1. ScCuF<sub>2</sub>Cl<sub>2</sub> (P4mm): SevenNet-l3i5 (machine-learned potential) (remark: doubtful: it includes the strain energy of another functional's geometry) enthalpy of formation -2.2 eV per atom
2. rutile HfO2 (P42/mnm): GW (G0W0 from PBE) calculated electronic band gap 5.7 eV [observed: HfO2 (phase not stated): band gap 5.68 eV]
3. Pb<sub>2</sub>TiBeSr (P4/nmm), -0.75% biaxial strain in the (001) plane: MS2 (remark: doubtful) DOS near E<sub>F</sub> (about ±0.2 eV) 0.435 states/eV per atom, maximum local spin moment 1.285 μB
4. Sr2TiNbO6 (P4/mmm): r²SCAN enthalpy of formation -3.3 eV per atom
5. Hg<sub>2</sub>CdTe<sub>3</sub> (C2), +3% uniaxial strain along [100], other dimensions held: LDA calculated minimum vertical band gap 0.596 eV
6. ordered Si<sub>0.5</sub>Ge<sub>0.5</sub> (P3m1): r²SCAN calculated minimum vertical band gap 0.985 eV
7. Mn<sub>3</sub>TeO<sub>6</sub> (R-3), -0.75% biaxial strain in the (11-20) plane: GGA-PBEsol (remark: not the ground state) calculated electronic band gap 0.0 eV [observed: unstrained Mn3TeO6 (R-3): band gap 2.6 eV (powder, UV-vis diffuse reflectance)]
8. HfLi<sub>2</sub>F<sub>6</sub> (P-31m): GGA-PBE (remark: doubtful) m<sub>h</sub>* (harmonic average over directions) 2.139 m_e
9. Pb<sub>2</sub>RbPBr<sub>2</sub> (P-6m2): r²SCAN atomic volume 33 Å³/atom
10. MgZnO2 (R-3m), -2.4% uniaxial strain along [1-100]: GGA-PBEsol c lattice constant 14.70 angstrom, crystallographic density D<sub>x</sub> 5.352 g/cc, average nearest-neighbor distance 2.076 angstrom, shortest O–neighbor distance in the first coordination shell 2.070 angstrom, largest O–ligand distance in the first coordination shell 2.155 angstrom, average lateral strain 0.686 %
11. AsMn2SbO6 (R3m): LDA+U net spin moment 0.8 μ_B/atom
12. ordered Nb<sub>0.5</sub>Ta<sub>0.5</sub>VO<sub>4</sub> (Pmmm): GGA-PBEsol calculated electronic band gap 0.0 eV
13. PbSnSTe (P4/mmm): PET-OMat-S (machine-learned potential) enthalpy of formation -0.4 eV per atom
14. ScYN<sub>2</sub> (P4/mmm), +3.6% shear strain between [001] and [110]: GGA-PBE lowest Γ-point phonon frequency excluding acoustic modes (imaginary reported as negative) -161.6 cm^-1
15. TaBa<sub>2</sub>ScO<sub>6</sub> (P4/mmm), P4/mmm order with 67% unlike pairs: GGA-PBE energy difference ΔE with respect to the Pmm2 ordered configuration -33.87 meV/atom
16. MgGeO<sub>3</sub> (R32), +2.4% biaxial strain in the (0001) plane, other dimensions held: rigid-ion Morse (force field) strain energy E<sub>s</sub> 15.20 meV/atom, mean in-plane stress σ<sub>∥</sub> (positive = tensile) 9.719 GPa
17. W2NbMoGe2Si6 (Pm), +2% biaxial strain in the (001) plane: PBEsol+SOC DOS near E<sub>F</sub> (about ±0.4 eV) 0.242 states/eV per atom
18. NiPtScSi<sub>2</sub> (I4mm): MACE-MPA-0 (machine-learned potential) (remark: without LO-TO splitting) highest optical phonon frequency at Γ 356 cm^-1
19. Pd2CuSn (P-6m2): PET-MAD-S 1.6 (machine-learned potential) enthalpy of formation -0.1 eV per atom
20. ordered ZnSe<sub>0.5</sub>Te<sub>0.5</sub> (P3m1), at 8 GPa: HSE06@PBE calculated minimum vertical band gap 1.604 eV [observed: ZnSe0.5Te0.5 (alloy, F-43m) at ambient pressure: band gap 2.12 eV]
21. Sr<sub>2</sub>NI (R-3m): SevenNet-0 (machine-learned potential) enthalpy of formation -1.2 eV per atom
22. ordered NiPtGe<sub>0.5</sub>Si<sub>1.5</sub> (Pm), -1.6% uniaxial strain along [010]: RPBE (remark: doubtful: the k-mesh, or the interpolation on it, may be too coarse) DOS near E<sub>F</sub> (about ±0.2 eV) 0.307 states/eV per atom
23. NiNa<sub>2</sub>GeO<sub>4</sub> (P-3m1): GGA-PBEsol enthalpy of formation -1.0 eV per atom
24. Zn<sub>2</sub>Ca (P6/mmm), -2% biaxial strain in the (0001) plane: MACE-MPA-0 (machine-learned potential) strain energy E<sub>s</sub> 4.791 meV/atom, mean in-plane stress σ<sub>∥</sub> (positive = tensile) -1.747 GPa